DFT results

Ba2USbSe6 (space group No. 14) / r2SCAN+rVV10 / volume: 30.5 Å3/atom
BiInBr6 (space group No. 5) / r2SCAN+rVV10 / volume: 33.2 Å3/atom
MgRhPdZn (space group No. 216) / DFT-r2SCAN / volume: 14.2 Å3/atom
BaN2 (space group No. 139) / DFT-r2SCAN / volume: 18.7 Å3/atom [experiment: BaN2 (C2/c): volume = 18.37 Å³/atom (295 K, diffraction)]
C10H12CdN2O8S2 (space group No. 14) / r2SCAN+rVV10 / volume: 10.1 Å3/atom
Sc4AgIn2Ga (space group No. 166) / DFT-r2SCAN / volume: 20.9 Å3/atom
Li2CeCmMo4O16 (space group P-4) / r2SCAN+U / volume: 13.0 Å3/atom
Sr4PdPt (space group No. 141) / DFT-r2SCAN / volume: 33.8 Å3/atom
Rh2Sb (space group No. 62) / DFT-r2SCAN / volume: 16.1 Å3/atom [experiment: volume = 15.89 Å³/atom (diffraction)]
BaNd2PtO5 (space group P4/mbm) / DFT-r2SCAN / volume: 15.2 Å3/atom [experiment: BaNd2PtO5 (P-4b2): volume = 15.00 Å³/atom (diffraction)]
Sc3ZrP3 (space group No. 198) / DFT-r2SCAN / volume: 17.8 Å3/atom
CaLaAu4 (space group Imm2) / DFT-r2SCAN / volume: 23.2 Å3/atom
Ca4HgCl8 (space group No. 12) / r2SCAN+rVV10 / volume: 29.2 Å3/atom
Y2(SO4)3 (space group No. 60) / DFT-r2SCAN / volume: 16.3 Å3/atom [experiment: volume = 15.91 Å³/atom (diffraction)]
ordered Rb0.5Na0.5Tl2 (space group No. 191) / DFT-r2SCAN / volume: 34.4 Å3/atom
Ca5Bi6O8Br12 (space group Immm) / DFT-r2SCAN / volume: 23.9 Å3/atom